Calculated properties

B2 iron monoaluminide
functional: EAM (force field)
volume: 13.5 Å³/atom
expt.: volume 12.32 Å³/atom (diffraction)